| Formula | Space group | Case | Method | V/N [Å³/atom] | lab value |
|---|---|---|---|---|---|
| LiBeP | P4/nmm, tetragonal | +1.5% biaxial strain in the (001) plane | r²SCAN | 13.3 | unstrained LiBeP (P4/nmm): volume = 13.15 Å³/atom (diffraction) |
| CuIn₂Sn₂ | C2/c, monoclinic | -3% uniaxial strain along [010] | PBEsol | 22.6 | - |
| ScInN₂ | P4/mmm, tetragonal | - | PBEsol | 11.9 | - |
| Y₂Sc₂InN₅ | R3m, rhombohedral | - | SevenNet-l3i5 (machine-learned potential) | 13.2 | - |
| NaWO₂ | R3̄m, rhombohedral | - | r²SCAN | 10.3 | - |
| HfNbC₂ | P4/mmm, tetragonal | - | RPBE | 12.1 | - |
| HfTi | Cmmm, orthorhombic | - | PBE+rVV10L | 19.6 | - |
| ZnSe | P6222 | - | PET-OMAD-S (machine-learned potential) | 20.2 | ZnSe (F-43m): volume = 22.76 Å³/atom (diffraction) |
| HfTi2O6 | I4/mmm | - | LDA | 9.4 | - |
| K₄ZnP₂ | R3̄m, rhombohedral | - | SevenNet-l3i5 (machine-learned potential) | 34.9 | volume = 34.53 Å³/atom (diffraction) |
| NaCl-type sodium iodide | - | - | SevenNet-0 (machine-learned potential) | 34.5 | volume = 33.90 Å³/atom (diffraction) |
| double perovskite Ba2FeMoO6 | Fm-3m | at 4.5 GPa | PBE | 13.0 | Ba2FeMoO6 (Fm-3m) at ambient pressure: volume = 13.13 Å³/atom (diffraction) |
| Nb₆CoCu | Pm3̄, cubic | +1.6% uniaxial strain along [001] | r²SCAN | 16.5 | - |
| Mn₄SiGe₃ | R3, rhombohedral | +1.5% biaxial strain in the (11-20) plane | PBE | 13.3 | - |
| FeAsS | P21/c | - | PET-OMat-S (machine-learned potential) | 14.5 | volume = 14.62 Å³/atom (diffraction) |
| Pb2TaSnO6 | P4/mmm | - | LDA | 13.2 | - |